Computed values

| Formula | Space group | Functional | Mean atomic volume [A^3/atom] | measured |
|---|---|---|---|---|
| AgAu14Al | P4/mmm | r2SCAN meta-GGA | 17.3 | - |
| monoclinic Ra2Y(BO3)2Cl | P2_1/m | r2SCAN meta-GGA | 16.8 | - |
| rhombohedral KBe2ScCl8 | R-3 | r2SCAN+rVV10 | 22.6 | - |
| Ta7Co6 | R-3m | r2SCAN meta-GGA | 14.2 | - |
| orthorhombic MgPdPtAu | Pmmm | r2SCAN meta-GGA | 15.8 | - |
| hexagonal Sr2Pd3In6 | P-62m | r2SCAN meta-GGA | 24.9 | - |
| monoclinic CaCe(CO3)2F | C2/c | r2SCAN+U | 12.1 | volume = 12.14 Å³/atom (diffraction) |
| orthorhombic Ba2LaInO5 | Cmc2_1 | r2SCAN meta-GGA | 17.6 | - |
| Pd4B | I41/amd | r2SCAN meta-GGA | 13.7 | - |
| IrGaSn | I4/mmm | r2SCAN meta-GGA | 19.4 | - |
| tetragonal Sr2PtAu3Ga4 | P-4m2 | r2SCAN meta-GGA | 21.0 | - |
| CrB-type ThPt | - | r2SCAN meta-GGA | 24.7 | - |